| crystal | space group | system | method | remark | result | measured |
|---|---|---|---|---|---|---|
| Hf4C2AsSe | P-6m2 | - | BEEF-vdW | - | D(E) averaged from about 0.2 eV below to about 0.2 eV above EF 0.322 states/eV per atom | - |
| Nb2V3Al | R-3m | -1.2% biaxial strain in the (11-20) plane | PBEsol | - | average volume per atom 14.7 A^3/atom | - |
| Ti2MoCu6 | P6/mmm | - | PBEsol | - | softest optical mode frequency at q = 0 (negative if unstable) 92.82 1/cm; basal-plane resistivity due to electron-phonon scattering at 300 K 32.60 μΩ-cm; c-axis electron-phonon resistivity at 300 K 10.71 μΩ-cm; λe-ph 0.236; mean free path le of conduction electrons at 300 K 7.880 nm | - |
| ordered Mg0.5Zn0.5O | Pmmn | at 8 GPa | r2SCAN | - | maximum distance from Zn to its first-shell neighbors 2.124 Å; change in cell volume -4.007 % | - |
| HfRhPtIn | I-4m2 | - | r²SCAN+SOC | - | D(E) averaged from about 0.2 eV below to about 0.2 eV above EF 0.237 states/eV per atom; average Fermi velocity 3.493 10⁵ m/s | - |
| chalcopyrite AuInS2 | - | on the lattice of AgInS2 | HSE06 | - | calculated lowest direct bandgap 0.338 eV | - |
| low-pressure magnesium boronitride | - | +0.75% biaxial strain in the (0001) plane | PBEsol | - | total energy per atom referenced to zero strain 0.862 meV per atom; mean in-plane stress (negative in compression) 1.587 GPa | - |
| Cu2Si | P-62m | - | MACE-MPA-0 (machine-learned potential) | - | bulk elastic modulus 123 GPa | - |
| ordered Ge0.25Si0.75 | C2/m | - | HSE06 | - | heat of formation 0.01 eV atom⁻¹ | - |
| ScCuSeTe | R-3m | - | MACE-MPA-0 (machine-learned potential) | - | heat of formation -0.92 eV atom⁻¹ | - |
| Ca2MgO3 | P-3m1 | - | PBEsol | - | Debye temperature ΘD from the average sound velocity 692.6 K | - |
| lonsdaleite elemental silicon | - | +1.5% biaxial strain in the (0001) plane | PET-OMat-S (machine-learned potential) | - | average volume per atom 20.9 A^3/atom | unstrained Si (Fd-3m): volume 20.02 Å³/atom (diffraction) |
| Ti4TaAg3 | P4/mmm | - | HSE06 | - | bulk elastic modulus 122 GPa | - |
| strontium tungsten oxide (SrWO4) | P2/c | - | PBEsol | - | average volume per atom 13.8 A^3/atom | - |
| LiTlS | P3m1 | - | HSE06 | doubtful: the k-points may have missed a band edge, or a crossing of bands | calculated electronic band gap 1.95 eV | - |
| WRuCoPt | Pmmm | - | WC | - | D(E) averaged from about 0.2 eV below to about 0.2 eV above EF 0.748 states/eV per atom; average Fermi velocity 3.237 10⁵ m/s; spin polarisation in the vicinity of the Fermi level 11.61 %; maximum spin magnetic moment on a single atom 0.498 Bohr magnetons | - |